HSE run on trigonal ZnS (space group P3m1), -0.8% equibiaxial strain in (11-20) finished: theoretical Eg = 3.43 eV; vs expt.: unstrained ZnS (cubic, F-43m): band gap = 3.8 eV (single crystal)
r²SCAN run on Sn4Zn2S3Se3 (space group C2/m), at 3 GPa finished: theoretical Eg = 0.00 eV
HSE run on hexagonal Gd2O3 (space group P-3m1), +5.4% shear strain between [11-20] and [1-100] (remark: doubtful: the k-points may have missed a band edge, or a crossing of bands) finished: theoretical Eg = 5.43 eV; vs expt.: unstrained Gd2O3 (Ia-3): band gap = 5.4 eV (at an unstated temperature)
evGW0@r2SCAN run on rhombohedral Cs2Pb2AsP (space group R3m) finished: theoretical Eg = 0.64 eV
HSE06+D3(BJ) run on monoclinic RbVOCl4 (space group C2) finished: theoretical Eg = 2.57 eV
GGA-PBEsol run on monoclinic Cu2SiSe3 (space group Cc), -2.4% equibiaxial strain in (010) finished: theoretical Eg = 0.41 eV
GGA-PBEsol run on monoclinic LaTlInSbSe4 (space group P2/m) finished: theoretical Eg = 0.00 eV
r²SCAN run on monoclinic Zn3Sb2 (space group C2/m), -2.4% equibiaxial strain in (010) finished: theoretical Eg = 0.00 eV
GGA-PBEsol run on tetragonal MgHgGe2P4 (space group I-4) finished: theoretical Eg = 0.97 eV
HSE run on rhombohedral LiKPb2Cl6 (space group R3), lattice fixed to that of LiAgPb2Cl6 finished: theoretical Eg = 4.40 eV
v2-sregTM run on orthorhombic HfVAl2N2 (space group Amm2) finished: theoretical Eg = 0.00 eV
HSE run on epsilon-Bi2O3 finished: theoretical Eg = 3.28 eV; vs expt.: Bi2O3 (P21/c): optical gap = 2.79 eV (at an unstated temperature, by diffuse reflectance, on a powder of microrods)
r2SCAN+rVV10 run on rhombohedral Sc4RhCo2Hg (space group R-3m) finished: theoretical Eg = 0.00 eV
HSE run on rhombohedral Y4Al3N7 (space group R3m) finished: theoretical Eg = 1.19 eV
r²SCAN run on monoclinic CaCuF6 (space group C2/m) finished: theoretical Eg = 0.00 eV
HSE run on tetragonal YFeIrSi2 (space group I-4m2), +1% equibiaxial strain in (001) finished: theoretical Eg = 0.00 eV
DFT-LDA run on orthorhombic Au4InSb3 (space group Cmmm), -0.75% equibiaxial strain in (010) finished: theoretical Eg = 0.00 eV
DFT-LDA run on orthorhombic Y4CoCuS2 (space group Amm2), +3% equibiaxial strain in (001) finished: theoretical Eg = 0.00 eV
evGW0@PBEsol run on orthorhombic CsKMg2BiSb (space group Aem2), lattice fixed to that of RbKMg2BiSb finished: theoretical Eg = 1.26 eV
LAK run on tetragonal SrNbAsO2 (space group P4/mmm) finished: theoretical Eg = 0.00 eV
HSE run on tetragonal CoNi4 (space group I4/m), sheared by +3% between the [110] and [001] axes finished: theoretical Eg = 0.00 eV
rVV10 run on hexagonal ScI3 (space group P6_3/m), P63 before optimization finished: theoretical Eg = 1.51 eV
HSE run on monoclinic KBrCl6 (space group C2/m), sheared by +1.5% between the [100] and [010] axes (remark: doubtful: the step to a band edge, which was taken from another method's bands, may not hold here) finished: theoretical Eg = 3.13 eV
HSE run on orthorhombic Sr2CdAsSb (space group Cmc2_1) finished: theoretical Eg = 1.05 eV